[r2SCAN+U] FeAsO4 [I4_1md, tetragonal]: largest atomic moment = 3.95 μB, magnetisation = 0.00 T, lead of parallel spins over the best other order = -90.6 meV per magnetic atom; vs experiment: FeAsO4 (P21/c): ordered moment = 4.01 μB (for Fe, 4.2 K, time-of-flight neutron powder diffraction)
[DFT-r2SCAN] iron cobalt nickel phosphide FeCoNiP [I-4, tetragonal]: formation energy = -0.4 eV per atom
[DFT-HSE06] irarsite (IrAsS) [P2_13, cubic]: calculated least direct gap = 2.91 eV
[DFT-PBE] NiPdF6 [R-3]: formation energy = -1.5 eV per atom